BaAg₂SnS₂Se₂ [No. 5] / DFT-PBEsol / formation energy per atom: -0.75 eV/atom
AlBN₂ [No. 160] / PBEsol on HSE06 bands + SOC / 300 K electron mobility averaged over x, y and z: 259.1 cm² V⁻¹ s⁻¹ / electron mobility perpendicular to the c axis at 300 K: 215.5 cm² V⁻¹ s⁻¹ / c-axis electron mobility at 300 K: 346.4 cm² V⁻¹ s⁻¹ / electron mobility parallel to the applied stress at 300 K: 346.4 cm² V⁻¹ s⁻¹ / mean electron mobility transverse to the applied stress at 300 K: 215.5 cm² V⁻¹ s⁻¹ / hole mobility μ_h at 300 K (averaged over directions): 39.73 cm² V⁻¹ s⁻¹
ordered In₀.₂Sc₀.₂Al₀.₆N [No. 160], -2.4% uniaxial strain parallel to [0001] / DFT (r2SCAN) (remark: without LO-TO splitting) / highest optical phonon frequency at Γ: 852 cm⁻¹
Zr₂Ti₃MoC₆ [No. 123] / DFT (r2SCAN) / calculated density: 6.104 g/cc / average distance from each atom to its closest neighbor: 2.185 Å / lattice parameter along the a axis: 3.170 Å / unit-cell edge length c: 13.38 Å / average distance from the Mo site to its 6 nearest neighbors: 2.202 Å
TiTa₄Mo [No. 12], +1.5% uniaxial strain parallel to [100] / GAM / near-Fermi-level density of states (DOS, window half-width ≈ 0.2 eV): 1.284 states/eV per atom
PbB₂HfO₆ [No. 148] / DFT-PBEsol / directional harmonic mean hole mass ⟨1/m_h*⟩⁻¹: 1.551 m_0 / Hill shear modulus: 47.42 GPa / Young's modulus (Voigt–Reuss–Hill average): 124.9 GPa / elastic stiffness c11: 253.7 GPa / elastic stiffness c12: 89.85 GPa
Cs2PbS2O8 [R-3m] / DFT-PBEsol (remark: without LO-TO splitting) / highest optical phonon frequency at Γ: 1133 cm⁻¹
Fr₂KSbH₂F₄ [No. 139] / r2SCAN+D4 / electron effective mass: 0.73 m_0
ordered Hf₀.₅Zr₀.₅PS [No. 44] / PET-MAD-S 1.6 (machine-learned potential) / bulk elastic modulus: 118 GPa
TiTaNbRh [No. 216], constrained to the TiTaMoRh lattice / HSEsol / near-Fermi-level density of states (DOS, window half-width ≈ 0.2 eV): 0.788 states/eV per atom
SiTeS [No. 24] / DFT (r2SCAN) / directional harmonic mean hole mass ⟨1/m_h*⟩⁻¹: 0.736 m_0 / Hill shear modulus: 16.73 GPa / Young's modulus (Voigt–Reuss–Hill average): 40.46 GPa / Γ-point frequency of the computational cell's topmost phonon branch: 503.1 cm⁻¹ / mixing energy relative to SiS₂ and SiTe₂ in the I4̄2d structure: 39.32 meV/atom / polycrystalline Poisson's ratio ν (Hill average): 0.209
Y₃LuO [No. 221] / hybrid DFT (HSE06) / volume: 24.1 Å³/atom
ZrSi [Fm-3m] / DFT-PBEsol / elastic stiffness c44: 21.50 GPa / polycrystalline Poisson's ratio ν (Hill average): 0.325 / longitudinal sound velocity v_l (polycrystalline): 5.974 km s⁻¹ / aggregate shear-wave velocity V_S: 3.042 km s⁻¹ / Debye temperature derived from elastic moduli: 379.9 K
BaAgIn₆ [No. 123] / PET-OMat-S (machine-learned potential) / elastic stiffness c44: 18.50 GPa / polycrystalline Poisson's ratio ν (Hill average): 0.320 / longitudinal sound velocity v_l (polycrystalline): 2.868 km s⁻¹ / aggregate shear-wave velocity V_S: 1.476 km s⁻¹ / Debye temperature derived from elastic moduli: 160.3 K
GaAl₅N₃As₃ [No. 156] / hybrid DFT (HSE06) (remark: doubtful: it includes the strain energy of another functional's geometry) / formation energy per atom: -0.60 eV/atom
Sc2CuAg2 [I4/mmm] / DFT (r2SCAN) / near-Fermi-level density of states (DOS, window half-width ≈ 0.4 eV): 0.644 states/eV per atom / Γ-point frequency of the computational cell's topmost phonon branch: 234.8 cm⁻¹
BaCaPtGa [No. 160] / DFT (r2SCAN) (remark: doubtful) / Fermi velocity averaged over the Fermi surface: 3.329 10⁵ m/s
BeZnSi2Bi4 [I-4] / PET-MAD-S 1.6 (machine-learned potential) / volume: 29.0 Å³/atom
ordered Cd₀.₅Zn₀.₅PbSb₂ [No. 82] / DFT-PBEsol / near-Fermi-level density of states (DOS, window half-width ≈ 0.2 eV): 0.138 states/eV per atom
Ti₂BiSbAs₂ [No. 8] / PET-MAD-S 1.6 (machine-learned potential) / volume: 20.3 Å³/atom
AgGa2AsTe2 [I-4m2] / DFT-PBEsol / Hill shear modulus: 21.26 GPa / Young's modulus (Voigt–Reuss–Hill average): 56.40 GPa / elastic stiffness c11: 86.10 GPa / elastic stiffness c12: 29.35 GPa / elastic stiffness c13: 44.47 GPa / elastic stiffness c33: 79.83 GPa
NaCeS₂ [No. 166] / LDA+SOC / largest atomic spin magnetic moment: 0.852 μB / maximum magnitude of the site-projected orbital moment: 0.928 μB
Ga₂Se₂Te [No. 166], constrained to the Sb₂Se₂Te lattice / hybrid DFT (HSE06) / calculated band-gap energy: 0.00 eV
Ti₂Rh [No. 139], -3.6% biaxial (001) strain at constant perpendicular cell length / SG4 / wavenumber of the lowest-lying optical phonon at the Brillouin zone centre (negative if imaginary): 207.5 cm⁻¹
Ti₃Au [No. 123], under biaxial strain of -1% in the (001) plane / EAM (force field) (remark: doubtful: it relaxed to a cell whose proportions differ from the given one's by over 8%; without LO-TO splitting) / highest optical phonon frequency at Γ: 257 cm⁻¹
ordered Zn₀.₂₅Cd₀.₇₅CN₂ [No. 166] / AM05 / directional harmonic mean hole mass ⟨1/m_h*⟩⁻¹: 0.741 m_0
CsHF [No. 12], -0.75% uniaxial strain parallel to [100] / DFT-PBEsol / lattice parameter along the a axis: 5.791 Å / length of lattice vector b: 5.846 Å / unit-cell edge length c: 8.546 Å / calculated density: 3.727 g/cc / average distance from each atom to its closest neighbor: 1.988 Å / minimum distance from H to its nearest neighbors: 0.773 Å
ZrSn2S2Se4 [P3m1], +1.2% uniaxial strain along [0001] / DFT (LDA) / E_strained − E_unstrained: 0.173 meV/atom / uniaxial tensile stress (negative in compression): 0.377 GPa
hafnium digermanide (HfGe₂) [No. 70] / PET-OMat-S (machine-learned potential) / volume: 17.9 Å³/atom [experimental value: HfGe2 (Cmcm): volume = 18.03 Å³/atom (diffraction)]
Al4NAs3 [Amm2], +1.5% biaxial strain in the (001) plane / hybrid DFT (HSE06) (remark: doubtful) / calculated band-gap energy: 0.22 eV
BaMgS₂O₈ [No. 148] / DFT-PBEsol (remark: doubtful: two programs disagree under PBEsol) / average κ_L at 300 K: 2.077 W/(m K) / lattice thermal conductivity parallel to c (300 K): 1.418 W/(m K) / lattice thermal conductivity (κ_xx + κ_yy + κ_zz)/3 at 300 K with one isotope per element: 2.084 W/(m K)
Mg2AsH [R-3m] / DFT (r2SCAN) / volume: 21.8 Å³/atom